Simulation summary

According to r²SCAN, Ga5AlP4As2 in Cm, no. 8 has a theoretical minimum vertical band gap of 1.792 eV. At the B3LYP level, Y2CdSe4 in P3m1 shows a theoretical minimum vertical band gap of 1.647 eV. According to GLLB-SC, arsenolite (As2O3) has a theoretical minimum vertical band gap of 6.623 eV. Experimentally, it has a band gap of 4.0 eV (senarmontite type). At the HSE03 level, layered perovskite Li2SrTa2O7 in I4/mmm, no. 139 (-1.2% biaxial strain in the (001) plane) shows a theoretical minimum vertical band gap of 3.930 eV. Experimentally, Li2SrTa2O7 (Cmcm) has an optical gap of 3.9 eV (roughly, at an unstated temperature, by diffuse reflectance, on a powder). At the PBE0 level, ZrHf2S4Se2 in P3m1, no. 156 (-1% biaxial strain in the (0001) plane) shows a theoretical minimum vertical band gap of 2.683 eV. According to HSE06@PBE, AgSO3 in P21/m, no. 11 has a theoretical minimum vertical band gap of 2.833 eV. At the HSE06@PBE level, m-Li2ZrO3 (-3% biaxial strain in the (001) plane) shows a theoretical minimum vertical band gap of 5.801 eV. As measured, unstrained Li2ZrO3 (C2/c) has a smallest direct gap of 5.5 eV (powder, UV-vis diffuse reflectance). At the PBE+D3(BJ) level, Ga3AlAs4 in Cm, no. 8 (-4.5% biaxial strain in the (010) plane, other dimensions held) shows a theoretical minimum vertical band gap of 0.749 eV. In the lab, Ga0.75Al0.25As (alloy, F-43m) shows a band gap of 1.81 eV (film, 300 K, direct, reflectivity). At the HSE06 level, GeC in F-43m, no. 216 (on the lattice of SiC) (remark: doubtful: the pseudopotential, basis or grid may have caused an error) shows a theoretical minimum vertical band gap of 7.001 eV. At the HSE06 level, Hf2ZrTiO8 in P-42m (+1.5% biaxial strain in the (001) plane, other dimensions held) shows a theoretical minimum vertical band gap of 5.144 eV. At the LAK level, MgAl2O4 in R3m, no. 160 shows a theoretical minimum vertical band gap of 5.696 eV. At the HSE06@PBE level, BaSrMg4Sb4 in P-3m1 shows a theoretical minimum vertical band gap of 2.025 eV.